DFT-PBEsol run on Zr₅FeZn₄ [P4/mmm] finished: total magnetic moment per atom = 0.05 μB per atom
DFT-r2SCAN run on Sc₂AsSb(110) surface [P4/mmm], 16.9 Å film finished: DOS within ~0.2 eV of EF = 0.079 states/eV per atom
DFT-PBEsol run on UMoB4 [Cmmm] (remark: doubtful) finished: total magnetic moment per atom = 0.05 μB per atom
AM05 run on In₃Ga₃Al₂P₈ [P4̄], neutral antisite P on the Ga sublattice (site 2 of 2), 32-atom cell, from the pure elements (remark: doubtful: it includes the strain energy of another functional's geometry) finished: E_form = 2.43 eV
HSE12s run on Ru₂Co₂NiAl₅(112̄0) surface [R3̄m], 8.2 Å film (remark: doubtful: it includes the strain energy of another functional's geometry) finished: surface energy per unit area = 2.52 J/m2
DFT (LDA) run on Sc₄BiTe₃ [I4/mmm] (remark: doubtful: it includes the strain energy of another functional's geometry) finished: enthalpy of formation = -1.07 eV/atom
MS2 run on Pb₂Sn₂SeSTe₂ [Pmm2] finished: mean atomic volume = 29.5 Å³/atom
HISS run on BSe (boron monoselenide), substitutional Ga impurity at the B site in a sheet, 1 in 32 finished: valence band maximum below the vacuum level = 6.53 eV
DFT-r2SCAN run on MgLaPd₂Ge₂(101̄0) surface [P3̄m1], 7.5 Å film finished: DOS within ~0.2 eV of EF = 0.521 states/eV per atom
DFT-r2SCAN run on Co4RhNiAl6 [Imm2] (remark: doubtful: it includes the strain energy of another functional's geometry) finished: mixing energy relative to Rh₅NiAl₆ and Co₅NiAl₆ in the Immm structure = 6.530 meV/atom
DFT (LDA) run on TaNbN₂ [P3m1] finished: DOS within ~0.4 eV of EF = 0.207 states/eV per atom
DFT-HSE06 run on Sr₂Ag₂In(101) surface [P4/mbm], 9.4 Å film finished: calculated band gap Eg = 0.00 eV
PBEsol+DMFT run on YCuMnTe₃ [Cmcm] finished: max. long-lived d moment (PM state) = 4.182 Bohr magnetons, maximum equal-time d-shell moment = 4.241 Bohr magnetons
DFT-HSE06 run on Co₂PtNi₂(001) surface [C2/m], 4.0 Å film finished: calculated band gap Eg = 0.00 eV
rVV10 run on Sc₂Bi₃SbTe₉ [P1], neutral vacant Bi site (site 3 of 3), 30-atom cell (remark: doubtful: the moment doesn't fit the electron count, so bands are partly filled on this k-mesh) finished: total spin magnetic moment of the cell = 0.671 Bohr magnetons, maximum local spin moment = 0.135 Bohr magnetons
DFT-HSE06 run on Ag2TlAsS4 [I222] (remark: doubtful) finished: mean atomic volume = 24.4 Å³/atom
PET-MAD-S 1.6 (machine-learned potential) run on BaAu3Ge [C2/m], Al substituting for Ge, 1 in 6 finished: substitution energy E_sub = -0.39 eV
vdW-DF-cx run on CaScAuSe3 [P21/m], Ag substituting for Ca, 1 in 4 finished: calculated energy gap between occupied and unoccupied states = 0.000 eV
DFT-PBEsol run on Sr₄Cu₂Al₃(010) surface [C2/m], 8.0 Å film finished: DOS within ~0.2 eV of EF = 0.708 states/eV per atom
BEEF-vdW run on Ti₃Se(100) surface [I4̄], 10.1 Å film finished: DOS within ~0.2 eV of EF = 1.176 states/eV per atom
DD-r2SCANH run on CsCaI₃ (cesium calcium iodide) [R3̄c] finished: calculated widest band gap in the vicinity of the Fermi level = 6.281 eV, calculated energy gap between occupied and unoccupied states = 6.281 eV
HISS run on KNa2CrO4 [I-42m], (100) surface, 5.7 Å film finished: valence band maximum below the vacuum level = 6.25 eV
PBEsol+DMFT run on ScTiCu₄In₂ [P4/mmm] finished: max. long-lived d moment (PM state) = 0.652 Bohr magnetons, maximum equal-time d-shell moment = 1.754 Bohr magnetons, mass enhancement factor = 1.402
DFT-PBEsol run on WPt₆Au [P4/mmm] finished: DOS within ~0.4 eV of EF = 0.733 states/eV per atom
DFT-r2SCAN run on SrPd₂InSi [P4/nmm], neutral antisite Pd on the In sublattice, 30-atom cell finished: mean outward relaxation of the nearest neighbours around the defect = -0.017 Å, maximum displacement of a host atom from its unrelaxed position = 0.185 Å
DFT-PBEsol run on HfTi₅Rh₈In₂ [P2/m] finished: mean atomic volume = 15.2 Å³/atom
DFT-PBEsol run on Mg₄La₂PtPd(010) surface [Amm2], 10.7 Å film finished: DOS within ~0.2 eV of EF = 0.740 states/eV per atom
r2SCAN+SOC run on Cu₃Sn [Pm3̄m] finished: mean atomic volume = 14.0 Å³/atom; vs measured: Cu3Sn (Cmcm): volume = 14.29 Å³/atom (293 K, diffraction)
DFT-HSE06 run on TiTaW₂ [F4̄3m], neutral vacant W site (next to 4 Ti and 4 W), 32-atom cell finished: DOS within ~0.4 eV of EF = 0.890 states/eV per atom
HSE12 run on gamma-cesium lead iodide [Pnma] finished: calculated band gap Eg = 3.50 eV
DD-RSH-CAM run on YLu₂ScO₆ [R3], substitutional P impurity at the O site (site 1 of 2), 1 in 24 finished: calculated energy gap between occupied and unoccupied states = 2.588 eV, total spin magnetic moment of the cell = 1 Bohr magnetons, maximum local spin moment = 0.467 Bohr magnetons
HISS run on Ba₆Pd₂Zn(112̄0) surface [P3̄1m], 11.8 Å film finished: calculated band gap Eg = 0.00 eV